Calculations on ZrTiWSi6 [P2] with DFT-LDA yield a calculated electronic band gap of 0.00 eV.

Calculations on TiSiC2 [R3m] (+1.5% biaxial strain in the (0001) plane) with B3LYP yield a calculated electronic band gap of 2.56 eV.

Calculations on a 2D form of Pt₃SSe₅ with GFN1-xTB (tight binding) yield a calculated electronic band gap of 1.06 eV.

With DFT (PBE), we obtain for Pb₄SnSe₅ [I4/mmm] ((001) biaxial strain, ε∥ = +2%, ε⊥ = 0) a calculated electronic band gap of 0.26 eV.

With PBEsol+U, we obtain for ordered Zr₀.₅Ti₀.₅S₂ [P-3m1] (+1.8% shear, axes [0001] and [1-100]) (remark: doubtful: the gap is so narrow that the bands may be crossed or inverted) a calculated electronic band gap of 0.13 eV.

Measurements on GaAlO3 (alloy, R-3c) find a band gap of 6.45 eV (film, XPS energy-loss onset). Calculations on GaAlO3 [R3m] with GW (G0W0@PBE) yield a calculated electronic band gap of 5.05 eV.

With HSE06 hybrid DFT, we obtain for a sheet of CoPd5Br2 (on the lattice of CoPd5I2) a calculated electronic band gap of 0.00 eV.

When AgI (F-43m) is measured, the band gap is 2.91 eV. With revPBE, we obtain for AgI [F-43m] a calculated electronic band gap of 1.49 eV.